With DFT-PBEsol, we obtain for PtRh4Au4 in I4/mmm an average volume per atom of 15.3 Å^3/atom.
Calculations on LuYLi6As4 in C2/m, No. 12 (+1% (100) biaxial strain) with PET-OMat-S (machine-learned potential) yield an average volume per atom of 17.6 Å^3/atom.
Calculations on AlB2-type ScB2 in P6/mmm (+0.8% biaxial strain in the (0001) plane) with HSE12s yield an average volume per atom of 10.1 Å^3/atom. As measured, unstrained ScB2 (P6/mmm) has a volume of 10.08 Å³/atom (diffraction).
With rVV10, we obtain for Cu2TeBr6 in R-3, No. 148 (uniaxial [1-100] strain of -2.4%) a ΔE vs. the undeformed cell of 1.690 meV atom⁻¹ and a uniaxial stress σ (positive in tension) of -0.816 GPa.
With MACE-MPA-0 (machine-learned potential), we obtain for Cu4RhNb in F-43m, No. 216 an average volume per atom of 13.0 Å^3/atom.
Calculations on Rb3I2Cl in Cmcm with PET-OMAD-S (machine-learned potential) yield an average volume per atom of 43.7 Å^3/atom.
Calculations on CoSi in Immm with DFT-PBEsol yield an average volume per atom of 11.4 Å^3/atom.
Calculations on AlSbSe3 in C2/m (on the lattice of AlAsSe3) with rVV10 (remark: without LO-TO splitting) yield a highest Γ-point phonon frequency of 363 cm-1.
Calculations on anatase TiO2 (uniaxial [110] strain of +0.5%) with HSE06+BSE yield a binding energy Eb of the lowest-energy direct exciton of 0.358 eV, an EX (lowest bright state) of 3.598 eV and a n_BSE(589 nm) of 2.579. As measured, TiO2 (I41/amd) has an exciton binding of 0.18 eV (for the direct exciton, relative to the direct gap, at 20 K, by photoemission and ellipsometry, on an n-doped single crystal). As measured, unstrained TiO2 (anatase, I41/amd) has a refractive index of 2.6 (at 589 nm, single listed index).
With DFT-PBEsol, we obtain for LiScC in F-43m a C44 of 48.37 GPa, a VRH Poisson's ratio of 0.247, a polycrystalline longitudinal sound velocity of 8.380 km s⁻¹, a S-wave velocity of the polycrystalline material of 4.860 km s⁻¹ and a Debye temperature derived from elastic moduli of 696.1 K.
With SG4, we obtain for Hg4STeSe2 in Cm an average volume per atom of 29.4 Å^3/atom.
Calculations on ScGa3Zn2O8 in R-3m, No. 166 with DFT-PBEsol yield an electron effective mass of 0.26 mₑ.
Calculations on NbZnF6 in P312, No. 149 (+2.4% (0001) biaxial strain) with DFT-PBEsol yield an average volume per atom of 13.3 Å^3/atom.
With DFT-PBEsol, we obtain for La6Ge2Se3S in C2, No. 5 a calculated bandgap of 0.00 eV.
With DFT-r2SCAN, we obtain for BaKSb in P4/nmm, No. 129 a median of the energy distribution of optical transitions of 3.314 eV.
Calculations on CdZnMg4Se6 in P1, No. 1 with DFT-PBEsol yield a density ρ of 4.016 g cm⁻³, a mean nearest-neighbour (NN) spacing of 2.519 angstrom, an a-axis lattice constant of 7.234 angstrom, a cell parameter along the b axis of 7.236 angstrom, a c-axis length of 7.244 angstrom and an average distance d_avg from Cd to the 4 nearest atoms of 2.624 angstrom.
Calculations on NbTaHf in P3m1, No. 156 with DFT-PBEsol yield a formation energy per atom of 0.06 eV per atom.
Calculations on AgRu2 in R32, No. 155 with r2SCAN+D3(BJ)+SOC yield an average volume per atom of 14.4 Å^3/atom.
With r2SCAN+rVV10, we obtain for Zr2Sn3S4Se6 in P3m1 an average volume per atom of 24.8 Å^3/atom.
Calculations on SnCoCe3 in Pm-3m, No. 221 with DFT-PBEsol yield a lowest zone-center optical phonon frequency (negative if imaginary) of 56.85 cm-1.
Calculations on ScAgO2 in P6_3/mmc, No. 194 with WC yield a calculated direct gap Eg,dir of 2.628 eV.
Calculations on Sn2CSi in P-6m2, No. 187 with DFT-r2SCAN yield a formation energy per atom of 0.67 eV per atom.
With DFT-PBEsol, we obtain for LaCu2Zn2B in P4/mmm a density of states N(E) averaged over approximately EF ± 0.2 eV of 0.572 states/eV per atom, a Hill shear modulus of 42.94 GPa, a VRH Young's modulus of 113.7 GPa, a C11 of 212.2 GPa, a C12 of 59.90 GPa and a C13 of 64.15 GPa.
With optB88-vdW, we obtain for Ca4CdTe5 in I4/mmm (remark: doubtful: it includes the strain energy of another functional's geometry) a formation energy per atom of -1.50 eV per atom.
Calculations on Al3In4NP6 in R3m, No. 160 with DFT-r2SCAN (remark: without LO-TO splitting) yield a highest Γ-point phonon frequency of 528 cm-1.
Calculations on Pb2TeBr2 in R-3m, No. 166 with SCAN+rVV10 yield a directionally averaged hole effective mass (harmonic mean) of 0.670 mₑ.
With DFT-r2SCAN, we obtain for ZnSe in I4/m, No. 87 (remark: without LO-TO splitting) a highest Γ-point phonon frequency of 258 cm-1. Experimentally, ZnSe (zincblende, F-43m) has a highest zone-centre phonon of 207 cm⁻¹ (Raman scattering).
With DFT-PBEsol, we obtain for AlIn2Ir3 in P4/mmm, No. 123 a compression modulus of 213 GPa.
Calculations on Mo4ZnGeC2 in P-6m2 with DFT-PBEsol yield a lowest zone-center optical phonon frequency (negative if imaginary) of 80.03 cm-1, a phonon-limited basal-plane resistivity at 300 K of 22.01 uOhm cm, a phonon-limited electrical resistivity ρc at 300 K of 180.7 uOhm cm, a λ of 0.603 and a 300 K electron mean free path of 3.882 nm.
With PET-OMat-S (machine-learned potential), we obtain for ZnSiN2 in I-42d, No. 122 (+2% biaxial (110) strain at constant perpendicular cell length) a lowest zone-center optical phonon frequency (negative if imaginary) of 160.5 cm-1.
With DFT (LDA), we obtain for Pt2TiMg in P4/mmm, No. 123 a formation energy per atom of -0.93 eV per atom.
Calculations on SnGaMn in I4mm, No. 107 with MACE-MPA-0 (machine-learned potential) (remark: not the ground state; doubtful: it relaxed to a cell whose proportions differ from the given one's by over 8%) yield an average volume per atom of 18.7 Å^3/atom.